How well do first-principles methods describe C14H18MgO (C2/c)?

Volume
- measured: 9.29 Å³/atom (193 K, diffraction)
- calculated, r2SCAN+rVV10: 8.37 Å³/atom